Calculated properties

When a Se-on-Cl substitution (Se<sub>Cl</sub>) in rhombohedral K<sub>2</sub>O<sub>6</sub>BrCl (R3m, #160) (substituted fraction x = 1/4) is calculated with DFT (r2SCAN), the substitution energy is -1.7 eV.
We ran DFT (r2SCAN) on the (110) surface of Al2MnCu (P4/mmm) (4.0 Å film) and found that its work function is 4.4 eV.
When a sheet of rhombohedral GeBiInTe<sub>4</sub> (R3m, #160) (layer number N = 1) is calculated with HSEsol (remark: doubtful), the electron affinity is 5.1 eV.
When a N-on-O substitution (N<sub>O</sub>) in tetragonal CuO (P4<sub>2</sub>/mmc, #131) (x_N = 25%) is calculated with DFT (PBE), the density of states within about 0.4 eV of the Fermi level is 0.461 states/eV per atom.
When a Sn-on-As substitution (Sn<sub>As</sub>) (site 2 of 2) in trigonal NbMoAs<sub>2</sub> (P-3m1, #164) (substituted fraction x = 1/16) is calculated with DFT (PBE) (remark: doubtful: it includes the strain energy of another functional's geometry), the substitution energy is 1.6 eV.
When a neutral Mo-on-Ta antisite (site 2 of 2) in Ta2TiMoS8 (Pmm2) (24-atom cell) is calculated with rev-vdW-DF2, the density of states within about 0.4 eV of the Fermi level is 0.590 states/eV per atom.
We ran vdW-DF-C09 on a neutral F interstitial defect (F<sub>i</sub>) in hexagonal graphite (C) (48-atom supercell) (remark: doubtful: the moment doesn't fit the electron count, so bands are partly filled on this k-mesh) and found that its calculated gap between filled and empty levels is 0.000 eV.
When Cu (Fm-3m) is calculated with DFT (r2SCAN), the density of states within about 0.4 eV of the Fermi level is 0.313 states/eV per atom.
When neutral antisite Ag on the Mo sublattice (Ag<sub>Mo</sub>) (14-fold site) in monoclinic Mo<sub>3</sub>Ag (P2/m, #10) (24-atom supercell) is calculated with DFT (r2SCAN), the mean outward shift of the defect site's first shell of neighbours is 0.012 Å and the largest shift of a host atom is 0.108 Å.
When LiSi2N3 (Cmc21) is calculated with PET-MAD-S 1.6 (machine-learned potential), the volume is 10 Å³/atom.
We ran DFT (PBEsol) on a monoclinic Tl<sub>3</sub>AsSe<sub>2</sub>S(0 1 0) slab (Cm, #8) (9.6 Å thick film) and found that its electron affinity is 3.6 eV.
Experiment gives CaF2 (fluorite, Fm-3m) a surface energy of 0.45 J/m² (controlled cleavage). When an orthorhombic CaF<sub>2</sub>(0 1 0) slab (Pmc2<sub>1</sub>, #26) (4.2 Å thick film) is calculated with DFT (PBEsol), the surface energy is 0.7 J/m2.
When MnAu4 (I4/m) is measured, the ordered moment is 4.15 μB (for Mn, ordered alloy). We ran DFT (PBEsol) on tetragonal MnAu<sub>4</sub> (I4/m, #87) and found that its density of states within about 0.2 eV of the Fermi level is 0.306 states/eV per atom, its spin polarisation near the Fermi level is -5.06 % and its largest spin moment on one atom is 3.873 μB.
When GaIn3O6 (R3) is calculated with DFT (PBEsol), the mean electronic relative permittivity is 4.964 and the long-wavelength refractive index (mean over directions) is 2.228.
Measurements on bulk B2O3 (amorphous) find an optical gap of 7.2 eV. We ran SCAN on a sheet of rhombohedral B<sub>2</sub>O<sub>3</sub> (R-3c, #167) (N = 4 layers) and found that its calculated band gap is 5.4 eV.
We ran PET-OMat-S (machine-learned potential) on the (10-11) surface of NbFe6Ge6 (P6/mmm) (3.8 Å film) and found that its surface energy is 1.2 J/m2.
We ran PBE+D3(BJ) on Al3Si (P63/mmc) and found that its volume is 15 Å³/atom.
When cubic PdSe<sub>2</sub> is calculated with DFT (PBEsol), the density of states within about 0.4 eV of the Fermi level is 0.561 states/eV per atom.
When a neutral vacant Al site (Va<sub>Al</sub>) (site 1 of 2) in trigonal InGa<sub>3</sub>Al<sub>2</sub>Sb<sub>6</sub> (P3m1, #156) (36 atoms per supercell, pure elements as reference) is calculated with DFT (PBEsol) (remark: doubtful), the formation energy is 2.1 eV.
We ran DFT (PBE) on neutral antisite Si on the Sn sublattice (Si<sub>Sn</sub>) (next to 4 Ge) in monoclinic Sn<sub>2</sub>Si<sub>3</sub>Ge<sub>5</sub> (Cm, #8) (30-atom supercell) and found that its mean outward shift of the defect site's first shell of neighbours is -0.181 Å and its largest shift of a host atom is 0.191 Å.
We ran DFT (PBEsol) on an orthorhombic ReCoB(1 0 0) slab (Pnma, #62) (8.3 Å thick film) and found that its mean distance to the nearest neighbour is 2.123 Å, its distance between the film's outermost nuclei is 7.672 Å and its shortest distance between two atoms is 1.975 Å.
Measurements on the (110) surface of GaAs (F-43m) find an ionisation energy of 5.47 eV ((110) face). We ran DFT (PBE) on a zinc-blende GaAs(1 1 0) slab (8.2 Å thick film) and found that its ionization energy is 5.0 eV.
When a neutral He interstitial defect (He<sub>i</sub>) in fcc Rh (27-atom supercell) is calculated with r2SCAN+rVV10, the density of states within about 0.4 eV of the Fermi level is 1.311 states/eV per atom.
When an orthorhombic CoNiSi<sub>2</sub>(1 1 0) slab (Pmm2, #25) (8.6 Å thick film) is calculated with DFT-LDA, the density of states within about 0.2 eV of the Fermi level is 0.545 states/eV per atom and the largest spin moment on one atom is 0.000 μB.